Compound; Space group; System; Method; Remark; Result; experiment
TaS2H; R3m; -; r²SCAN+D3(BJ); -; "computed largest Eg near the Fermi energy 2.232 eV; computed E_LUMO − E_HOMO 2.232 eV"; -
K3WO3F3; R3; S substitutional on O (SO), 1 in every 9 substituted; PBEsol; -; "computed largest Eg near the Fermi energy 3.054 eV; computed E_LUMO − E_HOMO 3.054 eV"; undoped K3WO3F3 (monoclinic, Cm): band gap 4.3 eV (298 K)
RuAgBi2O6; R3; neutral interstitial Cu atom (Cu_i), 30-atom host supercell; HSE06; -; "computed largest Eg near the Fermi energy 0.481 eV; computed E_LUMO − E_HOMO 0.481 eV; net spin magnetisation per cell 8 μ_B; highest spin magnetic moment among all atomic sites 1.751 μ_B"; -
InBiO4; P2/c; neutral O vacancy (next to 2 Bi and 1 In), 24-atom cell; LAK; -; "computed largest Eg near the Fermi energy 1.029 eV; computed E_LUMO − E_HOMO 1.029 eV"; -
hexagonal strontium aluminate; P6_3; P substitutional on O (PO) (site 2 of 4), 1 in every 24 substituted; r2SCAN; -; "computed largest Eg near the Fermi energy 2.130 eV; computed E_LUMO − E_HOMO 1.485 eV"; undoped SrAl2O4 (P21): optical gap 6.5 eV (onset of fundamental absorption in VUV spectra)
Ca3STe2; P-3m1; neutral Ca interstitial (Ca_i), 24-atom host supercell; r2SCAN; -; "computed largest Eg near the Fermi energy 1.530 eV; computed E_LUMO − E_HOMO 0.000 eV"; -
bixbyite gadolinia; -; Hf substitutional on Gd (HfGd) (site 1 of 2), 1 in every 16 substituted; HSE06; -; "computed largest Eg near the Fermi energy 4.734 eV; computed E_LUMO − E_HOMO 0.000 eV"; undoped Gd2O3 (Ia-3): band gap 5.2 eV
Na2Nb2Se3S; P3m1; -; GW (G0W0@HSE06); -; "computed largest Eg near the Fermi energy 1.010 eV; computed E_LUMO − E_HOMO 1.010 eV"; -
BaCaSn2O6; Pmn2_1; -; LDA; -; "computed largest Eg near the Fermi energy 1.660 eV; computed E_LUMO − E_HOMO 1.660 eV"; -
Ga4TeSe3; Pmn2_1; neutral vacant Te site (VTe), 32-atom host supercell; HSE06+D3(BJ); -; "computed largest Eg near the Fermi energy 0.731 eV; computed E_LUMO − E_HOMO 0.731 eV"; -
strontium orthostannate; Cmce; P substitutional on O (PO) (4-fold site), 1 in every 16 substituted; LDA; -; "computed largest Eg near the Fermi energy 1.198 eV; computed E_LUMO − E_HOMO 0.116 eV"; undoped Sr2SnO4 (Cmce): optical gap 4.6 eV (roughly, at an unstated temperature, by optical absorption)
SrPbSe2; P4/mmm; Bi substitutional on Pb (BiPb), 1 in every 8 substituted; sX-LDA; doubtful; "computed largest Eg near the Fermi energy 0.997 eV; net spin magnetisation per cell 1 μ_B"; -
SrSn2Te3; P-3m1; neutral interstitial O atom (O_i), 24-atom host supercell; optB88-vdW; -; "computed largest Eg near the Fermi energy 0.573 eV; computed E_LUMO − E_HOMO 0.573 eV"; -
KAcCl4; P4/mmm; -; HISS; -; "computed largest Eg near the Fermi energy 6.444 eV; computed E_LUMO − E_HOMO 6.444 eV; isotropic shear modulus μ (Hill approximation) 13.69 GPa; Hill-averaged Young's modulus 35.29 GPa; C11 59.08 GPa; C12 27.91 GPa"; -
GeS2; P42/nmc; Ru substituting for Ge, 1 in 8; HSE06+D3(BJ); -; "computed largest Eg near the Fermi energy 0.802 eV; computed E_LUMO − E_HOMO 0.802 eV; net spin magnetisation per cell 2 μ_B; highest spin magnetic moment among all atomic sites 1.039 μ_B"; undoped GeS2 (phase not stated): band gap 3.4 eV
Sc4GaAl2N7; Cm; -; r²SCAN+SOC; -; "computed largest Eg near the Fermi energy 1.161 eV; computed E_LUMO − E_HOMO 1.161 eV"; -
silica; Pnnm; -; r²SCAN+D3(BJ)-ATM; -; "computed largest Eg near the Fermi energy 6.278 eV; computed E_LUMO − E_HOMO 6.278 eV"; SiO2 (phase not stated): band gap 9.0 eV (indirect)
Y3Sc4N7; I4mm; O substitutional on N (ON) (site 7 of 7), O doping level: 7.14%; HSE06; doubtful; computed largest Eg near the Fermi energy 0.806 eV; -
Sn2Ge6Se7Te; Pm; neutral vacant Ge site (VGe) (site 6 of 6), 32-atom host supercell; PBE0; -; "computed largest Eg near the Fermi energy 0.783 eV; computed E_LUMO − E_HOMO 0.000 eV"; -
anti-K2NiF4-type Ca4Bi2O; -; -; HSE06; -; "computed largest Eg near the Fermi energy 1.446 eV; computed E_LUMO − E_HOMO 1.446 eV"; -
Zr2Sn3S5Se5; P3m1; I substitutional on Se (ISe) (site 5 of 5), 1 in every 15 substituted; MS-B86bl; doubtful: the moment doesn't fit the electron count, so bands are partly filled on this k-mesh; "computed largest Eg near the Fermi energy 0.519 eV; computed E_LUMO − E_HOMO 0.000 eV"; -
zinc silicate; I-42d; -; HSE06; -; "computed largest Eg near the Fermi energy 4.726 eV; computed E_LUMO − E_HOMO 4.726 eV"; Zn2SiO4 (willemite, R-3): band gap 5.4 eV
Cd6SeTe5; P1; neutral vacant Te site (VTe) (site 4 of 5), 24-atom host supercell; r²SCAN+D3(BJ); -; "computed largest Eg near the Fermi energy 1.335 eV; computed E_LUMO − E_HOMO 1.335 eV"; -
stannite-type Cu2HgGeS4; -; -; LDA+U; -; "computed largest Eg near the Fermi energy 0.485 eV; computed E_LUMO − E_HOMO 0.485 eV"; Cu2HgGeS4 (high-temperature orthorhombic, Pmn21): band gap 1.6 eV